DFT results

Compound	Space group	System	expt.	Functional	Remark	Result
ordered Sn$_{0.125}$Si$_{0.375}$Ge$_{0.5}$	P3m1, no. 156	-	-	PET-OMAD-S (machine-learned potential)	-	volume 22.9 Å³ per atom
Sr2HfTiO6	P4/mmm	at 12 GPa	-	PBE	-	volume 12.4 Å³ per atom
CaMgSi	Pnma	-	volume = 22.68 Å³/atom (100 K, diffraction)	PET-OMat-S+D3(BJ) (machine-learned potential)	-	volume 21.8 Å³ per atom
ordered CaS$_{0.5}$Se$_{0.5}$	P-6m2, no. 187	-	-	PBE	-	bulk modulus 41 GPa
BiNb$_{2}$PS$_{4}$	P-3m1, no. 164	-	-	PBE	-	calculated band gap 0.00 eV
SnSi4Ge5	I-4m2	-	-	GFN1-xTB (tight binding)	without LO-TO splitting	highest zone-center phonon frequency 345 cm⁻¹
PbGeAs$_{2}$	R3m, no. 160	-	-	PBEsol	-	calculated band gap 0.00 eV
TiSiC2	P3m1	+1.5% biaxial strain in the (0001) plane	-	r²SCAN	doubtful	mean electron effective mass 0.92 electron masses
ordered Hf$_{0.5}$Ti$_{0.5}$Se$_{2}$	Cmmm, no. 65	+4.5% [100] uniaxial strain	-	PBEsol	-	calculated band gap 0.00 eV
NbMnB	P-62m, no. 189	-	-	PBEsol	doubtful	density of states within about 0.2 eV of the Fermi level 0.397 states/eV per atom
InGaAl2S5O	P1	+3% biaxial strain in the (001) plane, other dimensions held	-	PBEsol	-	calculated smallest direct gap 1.012 eV
ordered Hf$_{0.5}$Zr$_{0.5}$O$_{2}$	Cmmm, no. 65	-1.5% (001) biaxial strain	-	PET-OMat-S (machine-learned potential)	-	volume 12.6 Å³ per atom
zinc-blende ZnSe	F-43m	+2% biaxial strain in the (111) plane	unstrained ZnSe (cubic, F-43m): band gap = 2.8 eV	GW (G0W0@LDA)	-	calculated smallest direct gap 1.566 eV
Ca$_{2}$OF$_{2}$	Cmmm, no. 65	pressurized to 1.5 GPa	-	GLLB-SC	doubtful	hole mass (harmonic mean over directions) 3.633 m_e
indium monotelluride	P6$_{3}$/mmc, no. 194	-	-	LDA	without LO-TO splitting	highest zone-center phonon frequency 208 cm⁻¹
In$_{3}$AlGa$_{2}$Se$_{6}$	-	atomically thin sheet, in-plane ε$_{xx}$ = ε$_{yy}$ = +2.4%	-	PW91	doubtful	electron affinity 4.43 eV
FeBr2	-	sheet, +3% biaxial strain in its plane	-	r²SCAN	-	calculated band gap 0.00 eV
tantalum arsenide	I4$_{1}$md, no. 109	-1.5% (001) biaxial strain	unstrained TaAs (body-centred tetragonal NbAs type, I41md): a = 3.435, c = 11.641 Å (literature crystal structure determination)	LDA	-	lattice constant a 3.358 Å; lattice constant c 11.74 Å; density 12.84 g/cm³; mean distance to the nearest neighbour 2.570 Å; shortest distance from Ta to its first shell of neighbours 2.570 Å; longest distance from Ta to its first shell of neighbours 2.574 Å
ordered W$_{0.8}$Mo$_{0.2}$N	P-6m2, no. 187	+1% (0001) biaxial strain	-	PBEsol	-	volume 10.2 Å³ per atom
ordered Mg$_{0.5}$Zn$_{0.5}$O	P3m1, no. 156	-1% (10-10) biaxial strain	-	PBE+D3	-	mean electron effective mass 0.25 electron masses
In2AgCuCl8	P-4	-	-	HSEsol	-	calculated smallest direct gap 2.934 eV
ordered CuIn$_{0.5}$Al$_{0.5}$O$_{2}$	Imm2, no. 44	(100) plane strained biaxially by -3%, remaining dimensions unchanged	-	PBEsol	-	mean distance to the nearest neighbour 1.834 Å; shortest distance from In to its first shell of neighbours 2.103 Å; longest distance from In to its first shell of neighbours 2.137 Å
arsenic triiodide	R-3, no. 148	+2% [1-100] uniaxial strain, lateral dimensions fixed	-	LAK	-	hole mass (harmonic mean over directions) 1.867 m_e
W$_{3}$VS$_{8}$	P-6m2, no. 187	-	-	PBE	-	net magnetic moment 0.06 μB per atom
ordered In$_{0.5}$Ga$_{0.5}$Sb	P3m1, no. 156	-	-	PBE+D3(BJ)	-	volume 31.7 Å³ per atom
antiperovskite tetracobalt nitride	-	lattice parameters set to Mn$_{4}$N values	-	PET-OMat-S (machine-learned potential)	-	bulk modulus 194 GPa
Y$_{3}$Sc$_{2}$InN$_{6}$	P2/m, no. 10	-1.5% [100] uniaxial strain	-	HSEsol	-	calculated smallest direct gap 1.423 eV
alpha-quartz silica	P3$_{2}$21, no. 154	-0.75% (11-20) biaxial strain	SiO2 (amorphous): electron mass = 0.5 m_e (film, tunnelling effective mass, thermally grown thin oxide, Fowler-Nordheim tunnelling)	PBEsol	-	mean electron effective mass 0.50 electron masses
silicon carbide	P3m1, no. 156	+0.75% (0001) biaxial strain	unstrained SiC (3C, F-43m): electronic permittivity = 6.52	PBE	-	lowest optical phonon at the zone centre (negative if imaginary) 164.8 cm⁻¹; mean electronic relative permittivity 7.117
AlBN$_{2}$	P-4m2, no. 115	-	-	r²SCAN	-	volume 8.1 Å³ per atom
NbMoO$_{5}$	Amm2, no. 38	(010) plane strained biaxially by +2%, remaining dimensions unchanged	-	PBEsol	-	mean distance to the nearest neighbour 1.915 Å; shortest distance from O to its first shell of neighbours 1.826 Å; longest distance from O to its first shell of neighbours 2.091 Å
GeSi3O8	C2	-	-	PBEsol	-	hole mass (harmonic mean over directions) 2.401 m_e